DFT results

marcasite-type FeSe2 (space group Pnnm) by rev-vdW-DF2 => volume 16.5 Å³ per atom; vs lab value: volume 16.58 Å³/atom (diffraction)
Ag3 Cu2 Gd6 Zn1 (space group I4mm) by r²SCAN => elastic constant C13 58.23 GPa, elastic constant C33 85.38 GPa, elastic constant C44 32.01 GPa, largest spin moment on one atom 7.336 μB, Poisson's ratio (Hill average) 0.349, longitudinal speed of sound in a polycrystal 3.334 km/s
LuTaO4 (space group I41/amd) by N12 => electron effective mass 0.59 electron masses
Ir1 Pt1 (space group I41/amd) by HSE06 (remark: doubtful: it includes the strain energy of another functional's geometry) => formation energy 0.06 eV per atom
Cr1 Cu4 (space group I4/m) by PBEsol => magnetic moment 0.63 μB per atom
Co6 Nb1 V1 (space group P-6m2), constrained to the VCrCo6 lattice by rVV10 => density of states within about 0.2 eV of the Fermi level 0.860 states/eV per atom
PbS (space group Amm2), +0.5% biaxial strain in the (001) plane by HSE06 => calculated smallest direct gap 1.249 eV, energy relative to the unstrained cell -0.078 meV/atom, mean in-plane stress, positive in tension 0.115 GPa; vs lab value: unstrained PbS (rocksalt, Fm-3m): smallest direct gap 0.41 eV (300 K)
Au1 Co4 Ga5 (space group P4/mmm) by SevenNet-l3i5 (machine-learned potential) => formation energy -0.24 eV per atom